First-principles data

- Zn₂MgCl₆ in C2/m: r2SCAN+rVV10 volume 21.3 Å³/atom
- ZnMo₂C in R3̄m: PBEsol volume 13.0 Å³/atom
- Zn₅MgS₄Se₂ in P3m1, under an applied pressure of 1 GPa: HSE06 volume 21.2 Å³/atom
- GaAg₂Ca₃ in P4/mmm: LDA volume 22.7 Å³/atom
- NiB4 in R-3m, -0.8% biaxial strain in the (0001) plane: OFR2 volume 7.2 Å³/atom
- MnLi₂Cl₄ in I4̄2m, magnetic configuration: parallel: PBEsol volume 23.4 Å³/atom
- SnPt₄Zr₄GeSi₂ in Pm, uniaxially strained by +1.2% along [001]: PET-OMAD-S (machine-learned potential) volume 19.5 Å³/atom
- Cr₃HfC₂N₂ in R3̄m: PBEsol (remark: not the ground state; doubtful) volume 9.4 Å³/atom
- MgLa2CoC in P4/mmm, at 8 GPa: LDA volume 18.9 Å³/atom
- TaW6Ru in P4/mmm: HSE06 volume 15.8 Å³/atom
- Ru₃Al₂NiPt₄ in Amm2: PBEsol volume 13.7 Å³/atom
- RbVS2 in R-3m: PBEsol volume 20.9 Å³/atom
- HgPb₂O₂Cl₂ in C2/m, -1.2% (010) biaxial strain: rev-vdW-DF2 volume 21.7 Å³/atom
- AgBaPO₄ in P4̄2c: SevenNet-0+D3(BJ) (machine-learned potential) volume 20.3 Å³/atom
- AuAgAl₂O₄ in P6̄m2: r2SCAN volume 11.1 Å³/atom
- GaRhRuMn in R3m: HSE06 volume 13.6 Å³/atom
- L12 Ir₃U: rSCAN volume 16.4 Å³/atom [measured: volume = 16.28 Å³/atom (diffraction)]
- BiCsH in C2/m: PBEsol volume 34.5 Å³/atom
- SiTe₂ in Pa3̄, uniaxially strained by +0.8% along [111]: PET-OMAD-S (machine-learned potential) volume 25.6 Å³/atom
- SnC6Si in Amm2, +2% uniaxial strain along [010]: r2SCAN+rVV10 volume 15.8 Å³/atom
- GdRhGa in P-62m: r2SCAN volume 19.2 Å³/atom
- ZrVS₂Se₂ in P3̄m1, under an applied pressure of 3 GPa: rev-vdW-DF2 volume 19.7 Å³/atom
- MgCu₂Cl₄ in Fmm2: BEEF-vdW volume 24.0 Å³/atom
- Sn₃Nb₂SSe₉ in P3m1: rev-vdW-DF2 volume 24.0 Å³/atom
- TaBiTe₄ in C2/m: LDA volume 30.1 Å³/atom
- AlNiCo in P3m1: r2SCAN (remark: doubtful) volume 12.0 Å³/atom
- NiCuRh₈ in P4/mmm, under an applied pressure of 4 GPa: SevenNet-0 (machine-learned potential) volume 13.6 Å³/atom
- GaCoNi₂O₆ in R3, +1% (0001) biaxial strain: PBEsol volume 9.0 Å³/atom
- GeSe in P6₃/mmc: PET-OMat-S (machine-learned potential) volume 23.4 Å³/atom [measured: GeSe (Pnma): volume = 22.91 Å³/atom (diffraction)]
- ordered Ge₀.₅Si₀.₅O₂ in P4̄2₁m: MACE-MPA-0 (machine-learned potential) volume 8.9 Å³/atom
- Cs₂SCl₂Br₄ in I4/mmm: PBEsol volume 31.7 Å³/atom
- PPbF₇ in P1̄: rVV10 volume 12.7 Å³/atom